Computed values

compound & space group & system & expt. & method & remark & result \\
\hline
WMoGe2Si2 & Amm2 & +2% biaxial strain in the (001) plane & - & r²SCAN & - & E_strained − E_unstrained 15.75 meV per atom; mean in-plane stress (negative in compression) 8.544 GPa \\
MnFePtNi9 intermetallic & P4mm & - & - & PBE & - & total magnetic moment per atom 1.0 μ_B/atom \\
SiO2 & P6422 & +4.5% biaxial strain in the (0001) plane, other dimensions held & unstrained SiO2 (P42/mnm): highest zone-centre phonon 966.2 cm⁻¹ (Raman) & PBE & without LO-TO splitting & highest phonon wavenumber at q = 0 (without LO–TO splitting) 1053 cm-1 \\
zirconium bismuth antimonide Zr6BiSb & P-6m2 & on the lattice of Ti6BiSb & - & PBE & - & near-Fermi-level density of states (DOS, window half-width ≈ 0.2 eV) 0.851 states/eV per atom \\